A15 Nb3Pb (space group Pm-3n) / r²SCAN / lattice constant a 5.351 Å / density 10.53 g/cm³ / mean distance to the nearest neighbour 2.754 Å [experiment: a = 5.333 Å (diffraction)]
ordered WGe₀.₅Si₁.₅ (space group No. 38), +3% biaxial strain in the (100) plane, other dimensions held / GGA-PBEsol / calculated band gap 0.0 eV
CoGeHfSi (space group No. 6) / GGA-PBEsol / density 9.371 g/cm³ / mean distance to the nearest neighbour 2.410 Å / lattice constant a 5.552 Å / lattice constant b 3.696 Å / lattice constant c 5.853 Å / β of the conventional cell 93.67 °
BiCa₂NbO₆ (space group No. 123) / GGA-PBE (remark: doubtful) / density of states within about 0.2 eV of the Fermi level 0.129 states/eV per atom
Cd₂S₂SeZn (space group No. 156), +2.25% biaxial strain in the (0001) plane / AM05 / calculated smallest direct gap 0.798 eV
MoS₂Te₂W, two-dimensional (2D) nanosheet / r²SCAN / mean electron mass 0.46 electron masses
AgAuCuBi (space group P3m1) / r²SCAN / calculated band gap 0.0 eV
SZn (space group No. 156) / GGA-PBE / lattice constant a 3.850 Å / lattice constant c 31.46 Å / density 4.005 g/cm³ / mean distance to the nearest neighbour 2.358 Å / shortest distance from Zn to another atom 2.358 Å [experiment: SZn (phase not stated): density = 4.1 g/cm³]